Simulation summary

LaCuAl$_3$ [No. 107], on the lattice of LaAuAl3 by SevenNet-0 (machine-learned potential) → lowest optical phonon frequency at Γ (imaginary shown as negative) 75.04 cm⁻¹
SnSi$_3$O$_8$ [No. 115] by LAK → computed band gap 4.19 eV
In$_2$Ga$_2$SeTe$_3$ [No. 25] by r2SCAN → ΔE$_f$ -0.32 eV per atom
Ru$_3$C [No. 63], at 6 GPa by LDA → density of states N(E) averaged over approximately E$_F$ ± 0.2 eV 0.927 states/eV per atom
In2PAs [P-4m2], -2% uniaxial strain along [001] by SevenNet-l3i5+D3(BJ) (machine-learned potential) → atomic volume 26.9 Å³ per atom
GeNb$_3$C$_3$Sn [No. 156] by rVV10 → atomic volume 17.8 Å³ per atom
Sn$_5$Ge [No. 8], +1.2% biaxial strain in the (010) plane by PBEsol → maximum first-shell bond length around germanium 2.731 angstrom, strain perpendicular to the (010) plane -1.196 %
HgCdSeTe [I-4m2] by PET-OMat-S (machine-learned potential) → VRH shear modulus G 13.74 GPa, aggregate Young's modulus Y (VRH) 36.75 GPa, Γ-point frequency of the computational cell's topmost phonon branch 156.8 cm⁻¹, configurational energy (Pmm2 ordering taken as zero) -1.455 meV atom⁻¹, Poisson's ratio from the Hill-averaged bulk and shear moduli 0.337, polycrystalline longitudinal sound velocity 2.945 km s⁻¹
PtAl$_4$ [No. 68] by revTPSS → density of states N(E) averaged over approximately E$_F$ ± 0.4 eV 0.386 states/eV per atom
bayerite H$_3$AlO$_3$ [No. 14], -3% biaxial strain in the (100) plane, other dimensions held by PBE+D3 → m$_h$* (harmonic average over directions) 1.329 m₀
Pb$_4$SeTe$_3$ [No. 166], -1.5% uniaxial strain along [11-20] by PET-MAD-S 1.6 (machine-learned potential) → atomic volume 33.6 Å³ per atom
SnPb$_3$Se$_2$Te$_2$ [No. 12] by PBE (remark: doubtful) → effective mass of electrons 0.11 m₀
GdScO3 [Pnma] by PBE → unit cell dimension a 5.783 angstrom, lattice parameter b 8.025 angstrom, cell length c 5.517 angstrom, ρ 6.491 g/cc, mean NN distance 2.143 angstrom, min. Sc–1NN distance 2.101 angstrom [measured: a = 5.742, b = 7.926, c = 5.482 Å (diffraction, on the paper's own axes), density = 6.638 g/cm³ (perovskite, from unit-cell volume)]
LiCuB$_2$Si$_2$ [No. 164] by PET-OMat-S (machine-learned potential) → lowest optical phonon frequency at Γ (imaginary shown as negative) -69.76 cm⁻¹
LaPb2TaO6 [Pmm2] by PBEsol → ΔE$_f$ -2.26 eV per atom
PdSe [No. 84] by PBEsol → atomic volume 19.5 Å³ per atom [measured: PdSe (P42/mbc): volume = 19.50 Å³/atom (153 K, diffraction)]